First-principles data

crystal  space group  functional  V/N [Å³ per atom]  lab value
Zn7Ni8CrO16  C2/m  r2SCAN+U  9.5  -
Mg2SnGeP4  I-4  DFT (r2SCAN)  23.5  -
La4Rh7Bi6  Im-3m  DFT (r2SCAN)  22.6  -
LaV3O9  P2_1/m  hybrid DFT (HSE06)  13.4  -
TaO2Br  Cmcm  hybrid DFT (HSE06)  18.9  -
Hf5Rh2In4  Pbam  DFT (r2SCAN)  20.0  volume 19.88 Å³/atom (diffraction)
LiGe2P3  Cmc2_1  DFT (r2SCAN)  20.5  -
Cd2GeAs4  Pnma  DFT (r2SCAN)  24.8  volume 24.12 Å³/atom (diffraction)
CaGe2O5  Pbam  r2SCANh  10.8  CaGe2O5 (P1): volume 11.28 Å³/atom (diffraction)
SrSiO3  Pm-3m  DFT (r2SCAN)  9.8  SrSiO3 (C2/c): volume 14.87 Å³/atom (293 K, diffraction)
TiWAl6  P4/mmm  DFT (r2SCAN)  15.1  -
ScTiN2  R-3m  DFT (r2SCAN)  10.3  -